Within DFT-r2SCAN, TiTaAlC (space group P63mc) is found to have a volume of 14 Å³/atom.

bcc Cr was studied in DFT-r2SCAN (remark: doubtful), where its volume equals 11 Å³/atom. In the lab, it shows a volume of 11.99 Å³/atom (diffraction).

Na3Pb2 (space group C2/m) was studied in DFT (LDA), where its volume equals 29 Å³/atom.

vacancy-ordered double perovskite Cs2SnI6 was studied in DFT-PBEsol, where its volume equals 43 Å³/atom. In the lab, it shows a volume of 43.67 Å³/atom (293 K, diffraction).

Sc2AlN3 (space group I4/mmm) was studied in DFT-PBE, where its volume equals 11 Å³/atom.

pyrite-type NiS2 (space group Pa-3) was studied in PET-OMat-S (machine-learned potential), where its volume equals 15 Å³/atom. When it is measured, the volume is 15.24 Å³/atom (135 K, diffraction).

ordered Hf0.5Ti0.5O2 (space group Pmc21) was studied in WC, where its volume equals 18 Å³/atom.

Within MACE-MPA-0 (machine-learned potential), α-WSi2 is found to have a volume of 14 Å³/atom. In the lab, it shows a volume of 13.48 Å³/atom (diffraction).